| Crystal | Space group | Method | Cell volume per atom [A^3/atom] | experiment |
|---|---|---|---|---|
| Pd3Bi2Se2 | C2/m | RPBE | 23.5 | - |
| Cd3ZnSe2Te2 | Cm | DFT-PBE | 31.1 | - |
| Cs2SnBrCl5 | I4mm | PET-OMat-S (machine-learned potential) | 35.5 | - |
| hcp Ag | P63/mmc | EAM (force field) | 17.0 | volume 17.81 Å³/atom (diffraction) |
| IrCo3 | P-6m2 | revPBE | 12.4 | - |
| wurtzite Si0.5Ge0.5 | - | DFT-PBEsol | 21.4 | - |
| CsNC | Amm2 | DFT-r2SCAN | 25.6 | - |
| Cu | Fm-3m | DFT-PBEsol | 11.3 | volume 11.50 Å³/atom (diffraction) |